Simulation summary

DFT (PBE) run on InCu3O2 (R-3m), Mn substituting for Cu, 1 in 12 finished: lattice constant a = 5.957 Å, lattice constant c = 9.844 Å, mean distance from the doped site to its 2 nearest neighbours = 1.885 Å, change in volume per atom = 0.654 %
DFT (PBEsol) run on hexagonal SrCuSb (P63/mmc) finished: lattice constant a = 4.473 Å, lattice constant c = 8.751 Å, density = 5.978 g/cm³, mean distance to the nearest neighbour = 2.850 Å, shortest distance between two atoms = 2.583 Å; vs experiment: a = 4.527, c = 8.752 Å (powder, X-ray diffraction)
r2SCAN+D3(BJ) run on HfZrSe2Te2 (P2/m) finished: lattice constant a = 6.581 Å, lattice constant b = 3.874 Å, lattice constant c = 6.690 Å, density = 6.658 g/cm³, mean distance to the nearest neighbour = 2.743 Å, β of the conventional cell = 93.04 °
DFT (PBEsol) run on ZrTa2C3 (P-3m1) finished: lattice constant a = 3.188 Å, lattice constant c = 7.824 Å, density = 11.80 g/cm³, mean distance to the nearest neighbour = 2.240 Å, shortest distance between two atoms = 2.225 Å
DFT (PBEsol) run on monoclinic Si4Ge3C (Pm) finished: lattice constant a = 6.152 Å, lattice constant b = 3.675 Å, lattice constant c = 6.466 Å, density = 3.887 g/cm³, mean distance to the nearest neighbour = 2.198 Å, mean distance from C to its 4 nearest neighbours = 2.070 Å
DFT (PBE) run on trigonal ordered In0.5Ga0.5As0.5Sb0.5 (P3m1), Sn_{Sb}, 1 in every 9 substituted finished: lattice constant a = 4.360 Å, lattice constant c = 7.227 Å, mean distance from the doped site to its 4 nearest neighbours = 2.702 Å, change in volume per atom = -0.022 %
DFT (PBE) run on monoclinic TaNbO5 (Pm), Mo_{Ta}, 1 in every 4 substituted finished: lattice constant a = 3.885 Å, lattice constant b = 3.870 Å, lattice constant c = 6.807 Å, mean distance from the doped site to its 6 nearest neighbours = 1.974 Å, change in volume per atom = -0.263 %
DFT (PBEsol) run on rhombohedral InGaZnO4 (R3m), Hg_{Ga}, 1 in every 4 substituted finished: lattice constant a = 3.376 Å, lattice constant c = 25.80 Å, mean distance from the doped site to its 5 nearest neighbours = 2.153 Å, change in volume per atom = 3.573 %
DFT (LDA) run on tetragonal SrTiO3 (P4mm) finished: lattice constant a = 3.857 Å, lattice constant c = 3.859 Å
DFT (PBE) run on monoclinic Cu3Al5 (Pm), Ag_{Cu} (next to 9 Al and 3 Cu), 8.33% Ag substitution finished: lattice constant a = 4.636 Å, lattice constant b = 2.799 Å, lattice constant c = 9.189 Å, mean distance from the doped site to its 12 nearest neighbours = 2.791 Å, change in volume per atom = 1.481 %
DFT (PBEsol) run on rhombohedral GaAl2B2N5 (R3m), Si_{Ga}, 1 in every 4 substituted finished: lattice constant a = 2.907 Å, lattice constant c = 35.72 Å, mean distance from the doped site to its 4 nearest neighbours = 1.745 Å, change in volume per atom = -1.083 %
DFT (r2SCAN) run on hexagonal LiBa3N (P63/mmc) finished: lattice constant a = 8.269 Å, lattice constant c = 6.869 Å; vs experiment: a = 8.182, c = 6.922 Å (powder X-ray diffraction)
DFT (PBEsol) run on rhombohedral Sn2Si2CGe3 (R3m), Bi_{Ge} (site 1 of 3), 1 in every 12 substituted finished: lattice constant a = 3.956 Å, lattice constant c = 39.06 Å, mean distance from the doped site to its 4 nearest neighbours = 2.703 Å, change in volume per atom = 2.442 %
PBE+D3(BJ) run on NbMoS2Se2 (P-6m2), Sb substituting for Nb, 1 in 4 finished: lattice constant a = 3.345 Å, lattice constant c = 12.20 Å, mean distance from the doped site to its 6 nearest neighbours = 2.619 Å, change in volume per atom = 3.371 %
DFT (r2SCAN) run on orthorhombic ordered CuIn0.5Ga0.5O2 (Pmma), Hg_{Ga}, 1 in every 4 substituted finished: lattice constant a = 11.51 Å, lattice constant b = 3.218 Å, lattice constant c = 5.523 Å, mean distance from the doped site to its 6 nearest neighbours = 2.305 Å, change in volume per atom = 4.150 %
DFT (PBE) run on Au2ClBr (I41md), under -2.4% of biaxial strain in the (001) plane finished: lattice constant a = 7.144 Å, lattice constant c = 9.218 Å
rev-vdW-DF2 run on HfTaTe4 (P2/m), I substituting for Te (next to 1 Hf and 2 Ta), 6.25% I finished: lattice constant a = 6.594 Å, lattice constant b = 3.808 Å, lattice constant c = 6.814 Å, mean distance from the doped site to its 3 nearest neighbours = 2.978 Å, change in volume per atom = 1.616 %
PBE+D3(BJ) run on monoclinic Mo3S5Se (Cm), Cl_{S} (site 3 of 5), 10% Cl substitution finished: lattice constant a = 12.30 Å, lattice constant b = 3.169 Å, lattice constant c = 9.523 Å, mean distance from the doped site to its 3 nearest neighbours = 2.504 Å, change in volume per atom = 0.173 %
DFT (PBE) run on trigonal MoP (P3m1), Te_{P}, -0.8% biaxial strain in the (0001) plane, 1/18 doping finished: lattice constant a = 3.215 Å, lattice constant c = 3.248 Å, mean distance from the doped site to its 6 nearest neighbours = 2.595 Å, change in volume per atom = 1.149 %
DFT (r2SCAN) run on monoclinic ordered Mg0.2Zn0.8Se0.6Te0.4 (Cm), As_{Se} (next to 4 Zn), 11.1% As substitution finished: lattice constant a = 13.88 Å, lattice constant b = 4.143 Å, lattice constant c = 10.24 Å, mean distance from the doped site to its 4 nearest neighbours = 2.401 Å, change in volume per atom = -0.222 %
PBE+D3(BJ) run on trigonal ordered In0.5Ga0.5S0.25Se0.75 (P3m1), As_{S}, 1 in every 4 substituted finished: lattice constant a = 3.879 Å, lattice constant c = 15.88 Å, mean distance from the doped site to its 3 nearest neighbours = 2.466 Å, change in volume per atom = -0.448 %
DFT (r2SCAN) run on monoclinic Cd2ZnTe3 (Cm) finished: lattice constant a = 7.857 Å, lattice constant b = 13.59 Å, lattice constant c = 4.513 Å
DFT (LDA) run on cubic ZnIn2S4 (Fd-3m), Mg_{In}, 12.5% Mg substitution finished: lattice constant a = 10.42 Å, mean distance from the doped site to its 6 nearest neighbours = 2.532 Å, change in volume per atom = -1.143 %
DFT (PBE) run on monoclinic GeSiN2O (Cm) finished: lattice constant a = 5.688 Å, lattice constant b = 9.200 Å, lattice constant c = 5.048 Å
r2SCAN+D3(BJ) run on W2SeTe3 (Pm) finished: lattice constant a = 6.252 Å, lattice constant b = 3.431 Å, lattice constant c = 13.97 Å
DFT (PBEsol) run on tetragonal Cu2ZnHfSe4 (I-4), In_{Zn}, 1 in every 4 substituted finished: lattice constant a = 5.624 Å, lattice constant c = 11.53 Å, mean distance from the doped site to its 4 nearest neighbours = 2.714 Å, change in volume per atom = 1.737 %
DFT (PBEsol) run on trigonal GaAlNP (P3m1), Ge_{Ga}, 1 in every 9 substituted finished: lattice constant a = 3.525 Å, lattice constant c = 5.785 Å, mean distance from the doped site to its 4 nearest neighbours = 2.104 Å, change in volume per atom = 0.889 %
DFT (PBE) run on monoclinic ordered Zr0.5Ti0.5GeSi (P2), Hf_{Ti} (10-fold site), 25% Hf substitution finished: lattice constant a = 5.099 Å, lattice constant b = 8.732 Å, lattice constant c = 5.153 Å, mean distance from the doped site to its 10 nearest neighbours = 2.851 Å, change in volume per atom = 1.501 %
DFT (PBEsol) run on monoclinic GeSi2N4 (P21/m), B_{Si} (site 1 of 2), 1 in every 8 substituted finished: lattice constant a = 7.673 Å, lattice constant b = 2.938 Å, lattice constant c = 7.729 Å, mean distance from the doped site to its 4 nearest neighbours = 1.613 Å, change in volume per atom = -2.381 %
PBE+D3(BJ) run on monoclinic PdNb2S6 (C2/m) finished: lattice constant a = 11.55 Å, lattice constant b = 3.233 Å, lattice constant c = 9.797 Å, density = 4.847 g/cm³, mean distance to the nearest neighbour = 2.398 Å, β of the conventional cell = 114.8 °
DFT (PBEsol) run on In4AlP3As2 (Cm) finished: lattice constant a = 7.193 Å, lattice constant b = 4.154 Å, lattice constant c = 17.15 Å
DFT (PBEsol) run on monoclinic SnGeSiN4 (Pm) finished: lattice constant a = 8.008 Å, lattice constant b = 3.127 Å, lattice constant c = 8.047 Å, β of the conventional cell = 117.3 °